formula & symmetry & observed & theory & remark & magnetic moment [μB per atom] \\
\hline
Fe2P-type Pd$_{2}$Ge & - & - & r²SCAN & - & 0.00 \\
cubic perovskite potassium trifluoromanganate & - & - & MS2 & in its own antiferromagnetic order & 0.00 \\
monoclinic FePS$_{3}$ (iron thiophosphate) & C2/m & - & PBE+U & in its own antiferromagnetic order & 0.00 \\
cubic HoIr & Pm-3m & - & r²SCAN & in its own antiferromagnetic order; 4f moments left out & 0.00 \\
hexagonal BaMnO$_{3}$ (barium manganese trioxide) & P6$_{3}$mc & - & r2SCANh & in its own antiferromagnetic order & 0.00 \\
hexagonal Mo$_{5}$Ge$_{3}$ & P6$_{3}$/mcm & - & HSE06+D3 & in its own antiferromagnetic order & 0.00 \\
gamma titanium monoaluminide & - & - & rVV10 & - & 0.00 \\
tetragonal GdRh$_{2}$Si$_{2}$ & I4/mmm & - & optB88-vdW & in its own antiferromagnetic order & 0.00 \\
orthorhombic Ba$_{2}$BiFeS$_{5}$ & Pnma & - & PBE+D3 & in its own antiferromagnetic order & 0.00 \\
rock-salt EuTe & Fm-3m & - & B3LYP & in its own antiferromagnetic order & 0.00 \\
Ni3V2O8 & Cmce & - & optB86b-vdW & in its own antiferromagnetic order & 0.00 \\
spinel manganese thiochromite & Fd-3m & saturation moment per atom 0.181 μB (spinel, 4.2 K, at 10 kOe) & optB86b-vdW & - & 0.14 \\
α-cobalt metal & P6$_{3}$/mmc & saturation moment per atom 1.7 μB (0 K) & revPBE+D3 & - & 1.59 \\
cubic Eu$_{3}$S$_{4}$ (trieuropium tetrasulfide) & I-43d & - & vdW-DF-cx & - & 2.71 \\
monoclinic WCl$_{4}$ (tungsten(IV) chloride) & C2/m & - & BLYP & - & 0.00 \\
Pb4FeSb6S14 & P21/c & - & r2SCANh & in its own antiferromagnetic order & 0.00 \\
monoclinic LiYbW$_{2}$O$_{8}$ & P2/c & - & LDA & - & 0.08 \\
dimanganese silicate olivine & - & - & vdW-DF-cx & in its own antiferromagnetic order & 0.00 \\
Pt & Fm-3m & - & MS2 & - & 0.00 \\
CdCl2-type cobalt dichloride & R-3m & - & r²SCAN & in its own antiferromagnetic order & 0.00 \\
rhombohedral GdFe$_{3}$(BO$_{3}$)$_{4}$ (gadolinium ferroborate) & R32 & - & PBE+D3 & D3 may have made this false; in its own antiferromagnetic order & 0.00 \\
C15 TaCo$_{2}$ & Fd-3m & - & PBE+D3 & - & 0.20 \\
monoclinic FeTe$_{2}$O$_{5}$Br & P2$_{1}$/c & - & PBE+D3 & D3 may have made this false; in its own antiferromagnetic order & 0.00 \\
LiCuVO4 & Imma & saturation moment per atom 0.1643 μB (single crystal, in a saturating field, along c, 1.3 K, pulsed-field magnetisation) & r2SCAN0 & - & 0.14 \\